Simulation summary

- NiCuGa2 (I-4m2): SCAN D(E) averaged from about 0.2 eV below to about 0.2 eV above EF 0.324 states/eV per atom, average band velocity magnitude at EF 7.106 10⁵ m/s
- ordered InSe0.75S0.25 (R3m, No. 160): r²SCAN+D3(BJ) hole conductivity effective mass (directional harmonic mean) 0.260 m0
- MgLaPt2P2 (P-3m1): HSE D(E) averaged from about 0.2 eV below to about 0.2 eV above EF 0.187 states/eV per atom, Hill-averaged shear modulus GH 32.52 GPa, aggregate Young's modulus Y (VRH) 89.16 GPa, second-order elastic constant C11 239.9 GPa, second-order elastic constant C12 144.3 GPa, second-order elastic constant C13 58.28 GPa
- Ta3Ru (Pm-3n, No. 223): r²SCAN electron-phonon coupling strength λ 0.394, mean free path le of conduction electrons at 300 K 5.459 nm
- Hf2Sn (Cmmm, No. 65), -1% biaxial strain parallel to (100): r²SCAN calculated VBM–CBM gap 0.00 eV
- ordered Si0.5Sn0.5 (Fmmm, No. 69), +1.6% biaxial strain parallel to (010): GFN1-xTB (tight binding) (remark: doubtful: it relaxed to a cell whose proportions differ from the given one's by over 8%) strain energy 3.283 meV/atom, average in-plane stress (σxx + σyy)/2 (tensile > 0) 1.188 GPa
- Si2CN4 (Aea2, No. 41), under uniaxial strain of +2.4% in the [100] direction: r²SCAN lowest Γ-point phonon frequency excluding acoustic modes (imaginary reported as negative) 102.5 cm-1
- TaIr (Cmcm, No. 63): MACE-MPA-0 (machine-learned potential) ΔHf -0.58 eV per atom
- LaRu2SiAs (I4mm, No. 107), under an applied pressure of 6 GPa: LDA D(E) averaged from about 0.2 eV below to about 0.2 eV above EF 0.435 states/eV per atom
- Li3AsO4 (I-42m, No. 121): HSE (remark: without LO-TO splitting) top zone-centre optical mode 822 cm-1 [experiment: Li3AsO4 (Pnma): highest zone-centre phonon 888 cm⁻¹ (powder, infrared absorption)]
- CoAl5 (I4/mcm, No. 140): r²SCAN room-temperature resistivity 39.5 μΩ cm
- RbPBr6 (C2/m, No. 12): PET-MAD-S 1.6 (machine-learned potential) (remark: doubtful: it relaxed to a cell whose proportions differ from the given one's by over 8%) ΔHf -0.81 eV per atom
- vacancy-ordered double perovskite Cs2ZrBr6 (Fm-3m, No. 225): r²SCAN lattice parameter along the a axis 10.99 angstrom, crystallographic density Dx 4.185 g cm⁻³, mean nearest-neighbor separation 2.916 angstrom [experiment: a = 10.91 Å (K2PtCl6 type)]
- WFe5 (P-62m, No. 189): SevenNet-0 (machine-learned potential) Hill-averaged shear modulus GH 45.04 GPa, aggregate Young's modulus Y (VRH) 124.4 GPa, second-order elastic constant C11 266.0 GPa, second-order elastic constant C12 199.1 GPa, second-order elastic constant C13 99.98 GPa, second-order elastic constant C33 253.8 GPa
- LaSH (P-6m2, No. 187): LDA second-order elastic constant C13 41.28 GPa, second-order elastic constant C33 174.8 GPa, second-order elastic constant C44 50.97 GPa, ν (Hill average) 0.244, vL (polycrystal) 5.517 km s⁻¹, transverse wave speed cT in a polycrystalline solid 3.212 km s⁻¹
- Y3Pt2Ga (P4/mmm, No. 123): HSE calculated VBM–CBM gap 0.00 eV
- Pt3Cd (Pm-3m, No. 221): r²SCAN lattice parameter along the a axis 4.004 angstrom, crystallographic density Dx 18.05 g cm⁻³, mean nearest-neighbor separation 2.831 angstrom, shortest Pt nearest-neighbour distance 2.831 angstrom, d_max from Pt to its first coordination shell 2.831 angstrom [experiment: a = 3.977 Å (α', ordered Cu3Au type)]
- BaLaAgS3 (Cmcm, No. 63): r²SCAN mean atomic volume 26.4 Å^3/atom
- SiC (P3m1, No. 156), +3% equibiaxial strain in (11-20), other strain components zero: HSE lowest Γ-point phonon frequency excluding acoustic modes (imaginary reported as negative) 167.6 cm-1
- Sn3S2I2 (C2/m, No. 12): r²SCAN+rVV10 (remark: without LO-TO splitting) top zone-centre optical mode 242 cm-1
- zincblende CuO, under uniaxial strain of -1.2% in the [110] direction: MS-B86bl D(E) averaged from about 0.2 eV below to about 0.2 eV above EF 1.199 states/eV per atom, average band velocity magnitude at EF 2.763 10⁵ m/s, strain energy -0.004 meV/atom, stress along the uniaxial loading direction (positive for tension) -0.241 GPa
- α-ThSi2-type LaGe2: r²SCAN (remark: without LO-TO splitting) top zone-centre optical mode 201 cm-1
- Rh5Cd (P4/mmm, No. 123), under uniaxial strain of +1.2% in the [110] direction: TASK D(E) averaged from about 0.2 eV below to about 0.2 eV above EF 1.248 states/eV per atom
- Zn6S3Se2Te (R3m): PET-OMat-S (machine-learned potential) mean atomic volume 22.8 Å^3/atom
- Zn3SnS4 (I-42m, No. 121): GGA-PBEsol ΔHf -0.59 eV per atom
- Cu2SiO3 (Cmc21): GGA-PBEsol hole conductivity effective mass (directional harmonic mean) 1.333 m0, Hill-averaged shear modulus GH 16.56 GPa, aggregate Young's modulus Y (VRH) 42.44 GPa, ν (Hill average) 0.282, vL (polycrystal) 3.549 km s⁻¹
- C15 Laves phase TaV2, under uniaxial strain of -3% in the [110] direction: r²SCAN+SOC D(E) averaged from about 0.2 eV below to about 0.2 eV above EF 1.235 states/eV per atom, strain energy 4.681 meV/atom, stress along the uniaxial loading direction (positive for tension) -3.668 GPa
- In2Ga4AlN7 (Imm2): r²SCAN+rVV10 CBM effective mass 0.16 m0
- ZrVBr6 (P-31m, No. 162), under an applied pressure of 3 GPa: rVV10 net magnetic moment μ 0.00 μ_B/atom
- ordered In0.4Ga0.6Sb (I-4m2, No. 119): PET-MAD-S 1.6+D3(BJ) (machine-learned potential) ΔHf -0.19 eV per atom
- MoRh2Cu (Pmmm, No. 47): PET-OMat-S (machine-learned potential) K0 224 GPa
- Sc2O2Se (P-3m1, No. 164), under uniaxial strain of -2% in the [0001] direction: SevenNet-l3i5 (machine-learned potential) (remark: without LO-TO splitting) top zone-centre optical mode 492 cm-1